First-principles data

Within r2SCAN+rVV10, Cs2ZnSnO4 (space group I-4) is found to have an atomic volume of 19.1 Å³ per atom.

AgInTe2 (silver indium telluride) (space group I-42d) was studied in DFT-r2SCAN, where its atomic volume equals 34.1 Å³ per atom. In the lab, it shows a volume of 33.02 Å³/atom (diffraction).

LiAuO2 (space group C2/m) was studied in r2SCAN+rVV10, where its atomic volume equals 11.0 Å³ per atom.

Within DFT-r2SCAN, Li4CuZnO4 (space group Pmm2) is found to have an atomic volume of 9.4 Å³ per atom.

Within DFT-r2SCAN, Cu3SbSe3 (space group R-3) is found to have an atomic volume of 21.4 Å³ per atom. Experimentally, Cu3SbSe3 (Pnma) has a volume of 20.70 Å³/atom (diffraction).

ordered CuFeTe0.5Se0.5S (space group C2) was studied in DFT-PBEsol, where its atomic volume equals 19.2 Å³ per atom.

PbS (space group I41/a) was studied in DFT-PBE, where its atomic volume equals 46.2 Å³ per atom. Measurements on PbS (Fm-3m) find a volume of 25.98 Å³/atom (200 K, diffraction).

Within DFT-PBE, Ba2La2S5 (space group C2/m) is found to have an atomic volume of 33.1 Å³ per atom.

Within DFT-r2SCAN, MgFeH4 (space group Cmcm) is found to have an atomic volume of 7.0 Å³ per atom.

Nd2CoMnO6 (space group P21/c) was studied in r2SCAN+U, where its atomic volume equals 11.6 Å³ per atom.

WOs8Pd (space group Amm2) was studied in DFT-r2SCAN, where its atomic volume equals 14.2 Å³ per atom.

Within r2SCAN+D4, Lu(OH)3 (lutetium hydroxide) (space group Pm) is found to have an atomic volume of 9.8 Å³ per atom.

Mn2Ni4AlSn (space group P4/mmm) was studied in DFT-r2SCAN, where its atomic volume equals 12.8 Å³ per atom.

Ni5SiO8 (space group P-31m) was studied in r2SCAN+U, where its atomic volume equals 10.5 Å³ per atom.

Ti2O3 (titanium(III) oxide) (space group Immm) was studied in DFT-PBEsol, where its atomic volume equals 10.3 Å³ per atom. As measured, Ti2O3 (R-3c) has a volume of 10.44 Å³/atom (diffraction).

defect chalcopyrite mercury thiogallate was studied in DFT-PBE, where its atomic volume equals 23.7 Å³ per atom. Experimentally, it has a volume of 22.21 Å³/atom (diffraction).

Within DFT-r2SCAN, Sc6ZnSiO2 (space group Fm-3m) is found to have an atomic volume of 16.1 Å³ per atom.

Within r2SCAN+rVV10, vacancy-ordered double perovskite potassium hexachloropalladate(IV) (space group Fm-3m) is found to have an atomic volume of 24.7 Å³ per atom. Experiment gives it a volume of 24.86 Å³/atom (diffraction).

Within r2SCAN+rVV10, KHPOF5 (space group P21) is found to have an atomic volume of 15.1 Å³ per atom.

Within DFT-r2SCAN, CrIrPt2 (space group P4/mmm) is found to have an atomic volume of 14.4 Å³ per atom.

Rb7Fe2F11 (space group C2/m) was studied in r2SCAN+U, where its atomic volume equals 19.3 Å³ per atom.

Pb7S2I3Br7 (space group Pm) was studied in DFT-PBE, where its atomic volume equals 36.7 Å³ per atom.

Mg2VMoO6 (space group P21/c) was studied in DFT-r2SCAN, where its atomic volume equals 10.1 Å³ per atom.

Within r2SCAN+D4, NH4P (space group P21/c) is found to have an atomic volume of 10.3 Å³ per atom.

Cs3AgTe2 (space group Cmcm) was studied in DFT-PBE, where its atomic volume equals 47.2 Å³ per atom.

CaPtZn4Si2 (space group P4/mmm) was studied in DFT-r2SCAN, where its atomic volume equals 17.6 Å³ per atom.

MnV3O4 (space group R-3m) was studied in r2SCAN+U, where its atomic volume equals 10.3 Å³ per atom.

Within DFT-r2SCAN, MnV2O6 (manganese metavanadate) (space group C222) is found to have an atomic volume of 19.3 Å³ per atom. In the lab, MnV2O6 (C2/m) shows a volume of 11.39 Å³/atom (diffraction).

InSb (indium antimonide) (space group C2/m) was studied in DFT-r2SCAN, where its atomic volume equals 28.0 Å³ per atom. As measured, InSb (F-43m) has a volume of 33.98 Å³/atom (diffraction).

RhIrSi (space group Pnma) was studied in DFT-PBE, where its atomic volume equals 13.6 Å³ per atom.

K2BaO2 (space group Cc) was studied in DFT-HSE06, where its atomic volume equals 22.7 Å³ per atom.

YbHgPb (space group P63/mmc) was studied in DFT-r2SCAN, where its atomic volume equals 26.9 Å³ per atom.